Computed values

With PBEsol, we obtain for a neutral Hg vacancy in HgZnTe2 in Pna21 (32-atom cell) a calculated maximum gap around the Fermi energy of 0.397 eV and a calculated gap between the highest occupied and lowest unoccupied levels of 0.000 eV.

With r2SCAN+rVV10, we obtain for a neutral O monovacancy (VO) (next to 1 Ni and 1 Sb) in Ba3NiSb2O9 in P-3m1 (30-atom simulation cell) a total magnetic moment per cell of 4 μB and a highest spin moment of any atom of 1.702 μB.

With HISS, we obtain for Au3SnSb2 in Fmmm a volume of 23.1 Å³ per atom.

Calculations on ordered Hg0.5Zn0.5S0.25Te0.75 in Cm with SevenNet-l3i5 (machine-learned potential) (remark: without LO-TO splitting) yield a maximum zone-center phonon frequency (no LO-TO splitting) of 248 1/cm.

With mTASK, we obtain for the (001) surface of Pd2Al in Pnma (film 11.7 angstroms in thickness) a N(E) within ~0.2 eV of E_F of 0.365 states/eV per atom.

With AM05, we obtain for the (100) surface of LaAuZn2In in I-4m2 (film 6.5 angstroms in thickness) a workfunction of 3.22 eV.

With MVS, we obtain for Ag substituting for Pt in PtTe2 in P-3m1 (1 in 9) a N(E) within ~0.4 eV of E_F of 0.323 states/eV per atom.

Calculations on the (10-10) surface of Sc2GeS in R-3m (film 4.3 angstroms in thickness) with r²SCAN yield a N(E) within ~0.2 eV of E_F of 0.467 states/eV per atom.

Calculations on a neutral Ba vacancy (next to 3 Pd) in Ba8Pd3Cu in R-3m (24-atom cell) with HSE06 yield a N(E) within ~0.4 eV of E_F of 0.606 states/eV per atom.

With PBEsol, we obtain for MnO in P-62m (remark: doubtful) a volume of 9.8 Å³ per atom. Experiment gives MnO (Fm-3m) a volume of 11.02 Å³/atom (diffraction).

Calculations on the (100) surface of Mg5Zn4 in I4/mmm (film 13.1 angstroms in thickness) with r²SCAN yield a surface formation energy of 0.78 J/m².

Calculations on La2Ni2Ga in P4/mbm with HSE06 yield a N(E) within ~0.4 eV of E_F of 0.536 states/eV per atom.